Simulation summary

CuAgCeGe2 (I-4m2, no. 119) ((001) in-plane biaxial strain of +0.5%) was studied in DFT-PBE, where its a-axis length equals 4.267 angstrom, its length of lattice vector c equals 10.65 angstrom, its density equals 7.828 g/cm³, its mean distance to the closest neighbouring atom equals 2.667 angstrom, its minimum first-shell coordination distance d_min of Ge equals 2.471 angstrom and its distance from Ge to its farthest first-shell neighbor equals 2.566 angstrom.
Within DFT-PBEsol, InGaN2 (P3m1) (P3m1 order with 50% unlike pairs) is found to have an a-axis length of 3.354 angstrom, a length of lattice vector c of 11.00 angstrom, a density of 6.586 g/cm³ and a mean distance to the closest neighbouring atom of 1.993 angstrom.
Sb2SSeTe (R3m, no. 160) ((0001) in-plane biaxial strain of +0.75%) was studied in PBE+D3(BJ), where its a-axis length equals 4.088 angstrom, its length of lattice vector c equals 27.97 angstrom, its density equals 5.932 g/cm³, its mean distance to the closest neighbouring atom equals 2.862 angstrom, its minimum first-shell coordination distance d_min of S equals 2.720 angstrom and its distance from S to its farthest first-shell neighbor equals 2.720 angstrom.
Within DFT-r2SCAN, MgBaTe2O7 (Ama2, no. 40) ([100] axis strained uniaxially by -3%) is found to have an a-axis length of 5.406 angstrom, a lattice parameter b of 15.49 angstrom, a length of lattice vector c of 7.347 angstrom, a density of 5.709 g/cm³, a mean distance to the closest neighbouring atom of 1.981 angstrom and a minimum first-shell coordination distance d_min of O of 1.845 angstrom. In the lab, MgBaTe2O7 (Ama2) shows a = 5.558, b = 15.215, c = 7.307 Å (296 K, diffraction, on the paper's own axes).